Calculated properties

[HSE06] half-Heusler titanium nickel tin: mean atomic volume = 17.0 A^3/atom [experiment: volume = 17.47 Å³/atom (diffraction)]
[r²SCAN0] cobalt titanate [R-3]: mean atomic volume = 10.2 A^3/atom [experiment: volume = 10.27 Å³/atom (diffraction)]
[PBEsol] Al3Pt2 [P-3m1]: mean atomic volume = 15.9 A^3/atom
[r²SCAN+rVV10] berthierite (FeS4Sb2): mean atomic volume = 21.6 A^3/atom [experiment: volume = 21.65 Å³/atom (diffraction)]